[GGA-PBEsol] gold bismuth telluride (AuBiTe₂) (R3m): ρ_calc = 9.787 g cm⁻³, mean nearest-neighbour (NN) spacing = 2.925 Å, lattice constant a = 4.080 Å, average nearest-neighbor distance at the 4-coordinate Au site = 2.845 Å
[PET-OMat-S (machine-learned potential)] strontium molybdenum chromium oxide (Sr₂MoCrO₆) (P4/mmm), biaxially strained by -1% in the (001) plane (remark: not the ground state): average volume per atom = 13 Å^3/atom
[GFN1-xTB (tight binding)] HfSi₅C₆ (P3m1): lowest Γ-point phonon frequency excluding acoustic modes (imaginary reported as negative) = 47.49 cm^-1
[PBE+SOC] BaAl₄ intermetallic (I4/mmm), at 6 GPa: electronic DOS in a window of about ±0.2 eV centered on the Fermi energy = 0.246 states/eV per atom
[MEAM (force field)] rock salt TiN, uniaxially strained by +1.5% along [110]: average volume per atom = 10 Å^3/atom; vs experiment: unstrained TiN (Fm-3m): volume = 9.49 Å³/atom (diffraction)
[GGA-PBE] stannite-type Cu₂MnSnS₄, biaxially strained by -1.5% in the (100) plane: average volume per atom = 20 Å^3/atom
[GGA-PBE] thallium silver titanium fluoride (Tl₂AgTiF₆) (Fm-3m), biaxially strained by +1.5% in the (001) plane: average volume per atom = 19 Å^3/atom
[GGA-PBEsol] perovskite SrTaNO₂ (I4/mcm): average volume per atom = 13 Å^3/atom
[revTPSS] ZrTiTa2Si4 (Pmm2), on the lattice of ZrTiV2Si4: theoretical band gap = 0.0 eV
[GGA-PBEsol] ordered Sc₀.₅Ga₀.₅N (P3m1): lowest Γ-point phonon frequency excluding acoustic modes (imaginary reported as negative) = 144.7 cm^-1, average ε_∞ = 6.609
[GGA-PBE] anatase-type SnO₂: lowest Γ-point phonon frequency excluding acoustic modes (imaginary reported as negative) = 141.6 cm^-1, average ε_∞ = 4.302; vs experiment: SnO2 (P42/mnm): electronic permittivity = 4.1 (approximate value)
[PET-OMat-S (machine-learned potential)] NiFe₂ intermetallic (Fm-3m) (remark: without LO-TO splitting): highest-frequency Γ mode without LO–TO splitting = 259 cm^-1
[GGA-PBEsol] ordered W₀.₂₅Mo₀.₇₅Se₀.₅Te₁.₅ (P-6m2), +3.38% shear, axes [11-20] and [1-100]: theoretical band gap = 0.3 eV
[GGA-PBEsol] ordered W₀.₂₅Mo₀.₇₅Ru₃ (Pmm2), uniaxially strained by -3% along [001]: electronic DOS in a window of about ±0.4 eV centered on the Fermi energy = 0.933 states/eV per atom, tension-positive uniaxial stress = -14.32 GPa
[GGA-PBEsol] Mn2IrPd (C2/m), +1% biaxial strain in the (001) plane: maximum first-shell Ir–neighbour separation r_max = 2.789 Å, (001) out-of-plane strain = -0.757 %
[DFT-LDA] PdNi₃SiGe₃ (Pm), uniaxially strained by +1.2% along [100]: electronic DOS in a window of about ±0.2 eV centered on the Fermi energy = 0.311 states/eV per atom, tension-positive uniaxial stress = 2.051 GPa
[HSE06@PBE] β-NaS (P63/mmc): theoretical band gap = 2.3 eV
[PET-OMat-S (machine-learned potential)] tin selenide (SnSe), 2D slab, biaxial strain ε_∥ = +2%: strain energy E_s = 5.271 meV/atom, mean in-plane 2D stress (positive = tensile) = 0.827 N/m
[AM05] NiAs-type TiTe: electronic DOS in a window of about ±0.2 eV centered on the Fermi energy = 0.755 states/eV per atom
[MACE-MPA-0 (machine-learned potential)] Ni2Au3Al3 (P4mm): enthalpy of formation = -0.3 eV atom⁻¹
[r2SCAN meta-GGA] strontium lutetium vanadium oxide (Sr₂LuV₃O₈) (P4mm): largest atomic spin magnetic moment = 1.880 μB
[GGA-PBEsol] SnPtS₂Te₂ (P2/m), biaxially strained by -0.75% in the (001) plane (remark: doubtful): lattice constant a = 5.572 Å
[HSE06 hybrid DFT] TaHfCN (Pmm2): theoretical band gap = 0.0 eV
[r2SCAN+D4] WZ InAs: theoretical min. direct gap = 0.190 eV; vs experiment: InAs (wurtzite, P63mc): band gap = 0.44 eV (nanostructure, 300 K, polarized photocurrent spectroscopy)